DFT results

rhombohedral SnGeSeTe(112̄0) [R3m], d_slab = 6.3 Å by DFT (PBE) (remark: doubtful: it includes the strain energy of another functional's geometry) -> surface energy 0.31 J/m²
Pb2SSe [P4/mmm], (110) surface, 6.0 Å film by DFT-LDA -> ionization potential 4.65 eV
Si5GeN8 [I-4] by DFT (PBEsol) -> energy of formation -0.96 eV per atom
orthorhombic Ti₂TaNbAl₁₂ [Pmmm], neutral vacant Al site (site 6 of 6), 32-atom supercell, referenced to the pure elements by optB88-vdW (remark: doubtful: it includes the strain energy of another functional's geometry) -> defect formation energy 2.53 eV
monoclinic Zn₂In₃GaTe₈ [C2] by DFT (PBEsol) -> volume 31.9 Å³ per atom
β-Nb₃Br₈, atomically thin sheet, thickness of 2 layers by HSE06@PBE -> computed band gap 0.30 eV [experiment: bulk Nb3Br8 (layer-dimerized low-temperature phase, R-3m): optical gap 0.37 eV (single crystal, FTIR transmission spectroscopy)]
chalcopyrite CuInS2 [I-42d], Zn substituting for Cu, 1 in 8 by DFT (PBE) -> substitution energy 0.04 eV
Nb₂CAs MAX phase, neutral vacant C site, 32-atom supercell, referenced to the pure elements by AM05 (remark: doubtful: it includes the strain energy of another functional's geometry) -> defect formation energy 1.86 eV
rhombohedral Mo₂N(112̄0) [R3̄m], d_slab = 7.3 Å by DFT (PBE) -> density of states within about 0.2 eV of the Fermi level 0.901 states/eV per atom
tetragonal Zr₄Ti₄N₅ [P4̄m2] by rSCAN (remark: doubtful: it includes the strain energy of another functional's geometry) -> energy of formation -1.50 eV per atom
orthorhombic Mn₂CuSn(100) [Ama2], d_slab = 6.4 Å by DFT (PBEsol) -> mean distance to the nearest neighbour 2.590 Å, distance between the film's outermost nuclei 4.754 Å, shortest distance between two atoms 2.468 Å
tetragonal In₇AlN₈ [P4̄2m], Hg substitutional on In (site 3 of 4), x_Hg = 14.3% by r2SCAN meta-GGA -> lattice constant a 4.908 Å, lattice constant c 10.02 Å, mean distance from the doped site to its 4 nearest neighbours 2.298 Å, change in volume per atom 1.375 %
monoclinic YSc₃In₂N₆(100) [C2/m], d_slab = 14.6 Å by DFT (PBEsol) -> mean distance to the nearest neighbour 2.200 Å, distance between the film's outermost nuclei 13.07 Å, shortest distance between two atoms 2.036 Å
SiGe4C7 [Cm] by DFT (PBEsol) -> volume 11.8 Å³ per atom
monoclinic HfWMo₂SeTe₇ [Pm] by rev-vdW-DF2 -> density of states within about 0.4 eV of the Fermi level 0.356 states/eV per atom, energy of mixing from W2Mo2SeTe7 and Hf2Mo2SeTe7 in the Pm structure 7.837 meV/atom
CoCuAl [F-43m] by DFT (PBEsol) -> volume 13.7 Å³ per atom